- AgAlGeSe₄ (space group I4̄): evGW@r2SCAN calculated max. energy gap near EF 2.797 eV, calculated energy gap between occupied and unoccupied states 2.797 eV [observed: AgAlGeSe4 (phase not stated): optical gap = 2.02 eV (298 K)]
- Sr₄BiTe₂Br (space group I4/mmm), S_Br, 1 in 4: r2SCAN meta-GGA calculated max. energy gap near EF 1.398 eV, calculated energy gap between occupied and unoccupied states 0.000 eV
- In₃AlAs₄ (space group Amm2), neutral V_As (next to 2 Al and 2 In), 32-atom cell: r2SCAN meta-GGA calculated max. energy gap near EF 0.322 eV, calculated energy gap between occupied and unoccupied states 0.000 eV
- CsRb2MgBr5 (space group Immm), neutral Br vacancy (next to 2 Mg), 36-atom cell: DD-PBE0 calculated max. energy gap near EF 3.920 eV, calculated energy gap between occupied and unoccupied states 2.171 eV, net μ_spin per cell 1 μB, max. atomic spin moment ms 0.035 μB
- LaAlTa2O8 (space group Cm), neutral Ta vacancy (site 1 of 2), 24-atom cell: r2SCAN meta-GGA calculated max. energy gap near EF 2.536 eV, calculated energy gap between occupied and unoccupied states 0.983 eV
- post-perovskite magnesium metagermanate (space group Cmcm): HSE06 hybrid DFT calculated max. energy gap near EF 4.801 eV, calculated energy gap between occupied and unoccupied states 4.801 eV [observed: MgGeO3 (Pbca): optical gap = 5.68 eV (polycrystal, 295 K, diffuse reflectance)]
- germanium(IV) sulfide (space group I4̄2d), Re_Ge, 1 in 10: AM05 calculated max. energy gap near EF 0.820 eV, calculated energy gap between occupied and unoccupied states 0.289 eV [observed: undoped GeS2 (amorphous, glass): optical gap = 3.2 eV (approximate)]
- Rb3CrH6 (space group Fm-3m), neutral Cr vacancy, 40-atom cell: HSE06 hybrid DFT (remark: doubtful: the moment doesn't fit the electron count, so bands are partly filled on this k-mesh) calculated max. energy gap near EF 3.722 eV, calculated energy gap between occupied and unoccupied states 0.000 eV, net μ_spin per cell 9.25 μB, max. atomic spin moment ms 3.128 μB
- InGa3Al3Sb7 (space group P1): r2SCAN+D4 calculated max. energy gap near EF 0.871 eV, calculated energy gap between occupied and unoccupied states 0.871 eV
- HFeO2 (space group P1): r2SCAN meta-GGA calculated max. energy gap near EF 1.454 eV, calculated energy gap between occupied and unoccupied states 1.454 eV
- tantala (space group Cmmm), Na_Ta, 1 in 8: SCAN+rVV10 calculated max. energy gap near EF 1.349 eV [observed: undoped Ta2O5 (phase not stated): band gap = 4.2 eV (300 K)]
- LiOH (space group P4/nmm), neutral O vacancy, 24-atom cell: r2SCAN+D4 calculated max. energy gap near EF 4.760 eV, calculated energy gap between occupied and unoccupied states 4.760 eV
- Cs2NaInH6 (space group Fm-3m): TPSS calculated max. energy gap near EF 1.659 eV, calculated energy gap between occupied and unoccupied states 1.659 eV
- eulytine (bismuth orthosilicate), Li_Bi, 1 in 8: HSE06 hybrid DFT calculated max. energy gap near EF 2.825 eV, calculated energy gap between occupied and unoccupied states 2.034 eV [observed: undoped Bi4Si3O12 (I-43d): optical gap = 4.35 eV (single crystal, transmission cut-off wavelength)]
- stannite Cu2HgSnSe4 (space group I-42m), Mg substituting for Sn, 1 in 4: HSE06 hybrid DFT calculated max. energy gap near EF 0.424 eV, calculated energy gap between occupied and unoccupied states 0.000 eV [observed: undoped Cu2HgSnSe4 (stannite, I-42m): band gap = 0.17 eV (300 K, direct)]
- CdZn₅S₅Se (space group R3), neutral Cuᵢ, 24-atom cell: AM05 calculated max. energy gap near EF 1.466 eV, calculated energy gap between occupied and unoccupied states 0.000 eV
- K₂HgGeI₆ (space group R3): r2SCAN meta-GGA calculated max. energy gap near EF 2.155 eV, calculated energy gap between occupied and unoccupied states 2.155 eV
- K₃GeSe₃ (space group C2/m): GW (G₀W₀@r2SCAN) calculated max. energy gap near EF 3.733 eV, calculated energy gap between occupied and unoccupied states 3.733 eV
- silver thioarsenate (space group Pmn2₁): GAM calculated max. energy gap near EF 1.002 eV, calculated energy gap between occupied and unoccupied states 1.002 eV
- RbKSb2S4 (space group C2), neutral Rb vacancy, 32-atom cell: HSE06 hybrid DFT calculated max. energy gap near EF 2.140 eV, calculated energy gap between occupied and unoccupied states 0.000 eV
- cadmium indate (space group I4₁/amd), As_In, 1 in 8: HSE06 hybrid DFT calculated max. energy gap near EF 1.253 eV, calculated energy gap between occupied and unoccupied states 1.253 eV
- Zn₆S₃Se₂Te (space group Cm), neutral V_S (site 1 of 3), 36-atom cell: HSE06 hybrid DFT calculated max. energy gap near EF 2.086 eV, calculated energy gap between occupied and unoccupied states 2.086 eV
- zinc blende aluminum arsenide (space group F4̄3m), neutral V_As, 54-atom cell: mBJ (remark: doubtful: the moment doesn't fit the electron count, so bands are partly filled on this k-mesh) calculated max. energy gap near EF 1.250 eV, calculated energy gap between occupied and unoccupied states 0.000 eV [observed: undoped AlAs (zincblende, F-43m): band gap = 2.15 eV (300 K, indirect)]
- Ba2CaF6 (space group Immm): DD-r2SCANH calculated max. energy gap near EF 11.67 eV, calculated energy gap between occupied and unoccupied states 11.67 eV
- CsRbBrI (space group P4/mmm), Cl substituting for Br, 1 in 8: HSE06 hybrid DFT calculated max. energy gap near EF 4.822 eV, calculated energy gap between occupied and unoccupied states 4.822 eV
- willemite-type zinc germanate, neutral V_O (site 3 of 4), 42-atom cell: SG4 calculated max. energy gap near EF 1.890 eV, calculated energy gap between occupied and unoccupied states 1.890 eV [observed: undoped Zn2GeO4 (R-3): band gap = 4.4 eV (powder, diffuse reflectance)]
- CsNiC₃N₃S₃ (space group P2₁/c): HSE06 hybrid DFT calculated max. energy gap near EF 3.334 eV, calculated energy gap between occupied and unoccupied states 3.334 eV, max. atomic spin moment ms 1.702 μB
- Rh2O3(II)-type aluminum oxide, Ge_O (site 1 of 2), 1 in 24: HSE06 hybrid DFT calculated max. energy gap near EF 1.810 eV, calculated energy gap between occupied and unoccupied states 1.698 eV [observed: undoped Al2O3 (R-3c): band gap = 8.8 eV]
- K2PdF6 (space group P-3m1), Ag substituting for Pd, 1 in 6: HSE06 hybrid DFT calculated max. energy gap near EF 1.481 eV, calculated energy gap between occupied and unoccupied states 1.456 eV, net μ_spin per cell 1 μB, max. atomic spin moment ms 0.371 μB
- Al₅P₂As₂Sb (space group Cm): HSEsol calculated max. energy gap near EF 0.865 eV, calculated energy gap between occupied and unoccupied states 0.865 eV
- MgHgZnS3 (space group P3m1), Ag substituting for Hg (site 2 of 2), 1 in 6: GGA-PBEsol (remark: doubtful: the moment doesn't fit the electron count, so bands are partly filled on this k-mesh) calculated max. energy gap near EF 0.745 eV, calculated energy gap between occupied and unoccupied states 0.000 eV
- AlHfNbO₆ (space group P4₂nm): GGA-PBEsol calculated max. energy gap near EF 2.402 eV, calculated energy gap between occupied and unoccupied states 2.402 eV